{"compound": "2H-SnS2", "space_group": "P-3m1", "system": "-0.5% biaxial strain in the (0001) plane", "method": "PBEsol+D3(BJ)", "directional harmonic mean hole mass ⟨1/mh*⟩⁻¹ [m_e]": 0.471}
{"compound": "CdAs2O6", "space_group": "P-31m", "method": "GGA-PBEsol", "remark": "without LO-TO splitting", "highest phonon wavenumber at q = 0 (without LO–TO splitting) [cm^-1]": 720}
{"compound": "beta-SiC", "system": "+1% uniaxial strain along [001]", "method": "mBJ", "directional harmonic mean hole mass ⟨1/mh*⟩⁻¹ [m_e]": 0.506, "experiment": "unstrained SiC (3C, F-43m): hole mass 0.45 m_e"}
{"compound": "hcp Ag", "system": "started as hcp", "method": "SCC-DFTB (tight binding)", "cell volume per atom [Å³/atom]": 19.3, "experiment": "volume 17.81 Å³/atom (diffraction)"}
{"compound": "BaAl2Si2", "space_group": "I4/mmm", "method": "GGA-PBEsol", "DOS within ~0.2 eV of EF [states/eV per atom]": 0.252}
{"compound": "B1 ZrN", "system": "+2.25% shear strain between [110] and [001]", "method": "r²SCAN", "calculated E_gap [eV]": 0.00, "experiment": "unstrained ZrN (Fm-3m): band gap 0 eV (a metal, no gap)"}
{"compound": "CdSeO3", "space_group": "R-3c", "method": "r²SCAN", "formation enthalpy [eV per atom]": -0.57, "experiment": "CdSeO3 (phase not stated): formation enthalpy -137.5 kcal/mol (298 K)"}
{"compound": "hcp Mg", "space_group": "P63/mmc", "method": "GGA-PBE", "DOS within ~0.2 eV of EF [states/eV per atom]": 0.383, "mean Fermi velocity ⟨vF⟩ [10⁵ m/s]": 10.40, "Voigt–Reuss–Hill shear modulus [GPa]": 19.02, "polycrystalline Young's modulus (Hill) [GPa]": 48.56, "C11 [GPa]": 63.24, "C12 [GPa]": 26.50, "experiment": "shear modulus 17 GPa (298 K, annealed), Young's modulus 44.8 GPa (cast), C11 60 GPa (hcp, single crystal), C12 26.2 GPa (hexagonal, single crystal, 293 K, ultrasonic)"}
{"compound": "WMoSi4", "space_group": "Cmmm, orthorhombic", "method": "PW91", "DOS within ~0.2 eV of EF [states/eV per atom]": 0.082}
{"compound": "TiNbMoC2", "space_group": "R3m, rhombohedral", "method": "PET-OMat-S (machine-learned potential)", "C44 [GPa]": 87.62, "ν (Hill average)": 0.284, "longitudinal wave velocity of the polycrystalline aggregate [km/s]": 7.309, "shear sound speed (polycrystalline) [km/s]": 4.017, "Debye temperature from elastic constants [K]": 577.8}
{"compound": "rock-salt SrS", "space_group": "Fm-3m", "system": "+3% shear strain between [001] and [110]", "method": "PBE+SOC", "calculated lowest direct bandgap [eV]": 2.815, "experiment": "unstrained SrS (NaCl structure, Fm-3m): smallest direct gap 4.83 eV (2 K, at X)"}
{"compound": "B1 CdO", "method": "WC", "remark": "doubtful", "DOS within ~0.2 eV of EF [states/eV per atom]": 0.045}